First-principles data

AlGaN2 (space group C2/m, #12) was studied in rev-vdW-DF2, where its heat of formation equals -0.61 eV atom⁻¹.
RuWO5 (space group Pmma, #51) was studied in DFT (r2SCAN) (remark: doubtful), where its near-Fermi-level density of states (DOS, window half-width ≈ 0.4 eV) equals 0.203 states/eV per atom.
4H-zinc sulphide (space group P63mc, #186) (+0.8% biaxial strain in the (0001) plane) was studied in HSE03, where its theoretical minimum direct band gap equals 3.231 eV. In experiments on unstrained ZnS (4H, P63mc), the band gap is 3.85 eV.
t-tellurium (-1.5% uniaxial strain along [1-100]) was studied in PET-OMat-S+D3(BJ) (machine-learned potential) (remark: without LO-TO splitting), where its ω_max(Γ) equals 136 1/cm. Measurements on unstrained Te (crystalline tellurium, P3121) find a highest zone-centre phonon of 142 cm⁻¹ (Raman scattering).
Mg4SnGeSi2N8 (space group P1, #1) (+2% uniaxial strain along [001]) was studied in DFT (r2SCAN), where its electron effective mass m* equals 0.30 m₀.
LiNbO3-type manganese metastannate was studied in MACE-MPA-0 (machine-learned potential) (remark: not the ground state), where its bulk elastic modulus equals 170 GPa. Experimentally, MnSnO3 (perovskite structure, Pnma) has a bulk modulus of 196 GPa (powder, isothermal, zero-pressure value from 7-20 GPa data, derivative assumed 4, static compression).
Sn2SbAuTe5 (space group P3m1, #156) (on the lattice of Ge2SbAuTe5) was studied in DFT-LDA, where its near-Fermi-level density of states (DOS, window half-width ≈ 0.2 eV) equals 0.476 states/eV per atom.
Within CHGNet 0.3.0 (machine-learned potential), WMo (space group Cmmm) (+1.5% biaxial strain in the (010) plane) is found to have a cell volume per atom of 16.2 Å3/atom.